- Rb2CuVSe4 [Fddd]: r2SCAN+rVV10 bulk modulus 22 GPa
- Sc1 Si2 Y2 [Immm]: DFT (r2SCAN) bulk modulus 83 GPa
- Al1 I5 Nb1 Te2 [C2/m]: hybrid DFT (HSE06) computed least direct gap 1.42 eV, computed band gap with spin-orbit coupling 1.30 eV
- barium metavanadate (BaV2O6) [C222], (001) slab: RPBE (remark: relaxed again to a volume 9% larger than its try's) adsorption energy of H by RPBE 0.31 eV
- B5 Mo3 Nb1 [I4_1/amd]: DFT (r2SCAN) energy of formation -0.59 eV per atom
- Mn3Al2Si3O12 [Ia-3d], (100) surface: DFT (r2SCAN) (remark: may be polar) surface energy 1.59 J/m²
- I6 Na2 Pa1 [Pnnm]: r2SCAN+rVV10 (remark: the magnetic order is undecided) net moment 0.11 μB per atom
- Ga9Ge2SiBiAs5 [Cm], (80-1) surface: DFT (r2SCAN) (remark: perhaps lowered by a distortion) surface energy 0.57 J/m²
- samarium aluminate (SmAlO3) [R-3c]: DFT (r2SCAN) volume 10.4 Å³ per atom [experimental value: SmAlO3 (Pnma): volume = 10.46 Å³/atom (diffraction)]
- As2 Ca1 Sn1 [I-42d]: HSE06+D3 volume 27.2 Å³ per atom
- Hf3TaIn2B6 [P3m1]: DFT (r2SCAN) volume 12.8 Å³ per atom
- Cu3 P1 S2 Se2 [Pc], point defect H_i: the study of a defect (r2SCAN, against HSE06's band edges) defect's formation energy in mid-gap, under the growth that favours it 1.76 eV
- NiRu7B16 [Imm2]: DFT (r2SCAN) net moment 0.00 μB per atom
- Mg1 Pt1 [P4/mmm], (101) slab, slab: large: DFT (r2SCAN) adsorption energy of H by r2SCAN -0.64 eV, adsorption energy of S by r2SCAN -1.36 eV, adsorption energy of H less that of S by r2SCAN 0.72 eV
- Hf1 O6 Sr2 Zr1 [P2_1/c]: hybrid DFT (HSE06) computed band gap 5.55 eV
- Rb(As4O6)(BF4) [F-43m], (110) surface: DFT (r2SCAN) surface energy 0.04 J/m²
- Hf1 La2 O5 [Pnma], point defect v_O: r2SCAN, against HSE06's band edges defect's acceptor level, above the valence-band top 4.77 eV, defect's deepest level, from the nearer band edge 2.11 eV
- Ir1 Ti1 [Pm-3m]: DFT (r2SCAN) largest atomic moment 0.46 μB, magnetisation 0.28 T, size of the spin polarisation at Fermi level 59 %, lead of parallel spins over the best other order 19.7 meV per magnetic atom
- Cl6 Na3 Sc1 [P6_3/mcm]: derived from HSE06, and from the study of self-trapping (r2SCAN+rVV10, with the carrier's self-interaction removed), with any spin-orbit correction computed band gap, with any spin-orbit shift, less the depth of the self-trapped hole's level 2.14 eV
- B1 C15 Si16 [Pm], non-spin-polarized: r2SCANh energy of formation -0.23 eV per atom
- Ag1 Ca1 O5 Re1 [P4/nmm]: DFT (r2SCAN) mean surface energy of the equilibrium shape 0.33 J/m², share of the equilibrium shape on its main form of face 63 %, flatness of the equilibrium shape 2.07, elongation of the equilibrium shape 1, sphericity of the equilibrium shape 0.83, formation energy of a 5 nm particle -1.856 eV per atom
- Cu4 Na1 O5 [P-1]: DFT (r2SCAN) density 5.53 g/cm³, energy above competing phases 41 meV/atom, cohesive energy 3.97 eV/atom
- C1 Sc2 Se1 [P6_3/mmc], (10-10) slab: DFT (r2SCAN) surface energy 1.06 J/m²
- Al2 O4 Sn1 [Ama2]: r2SCANh net moment 0.00 μB per atom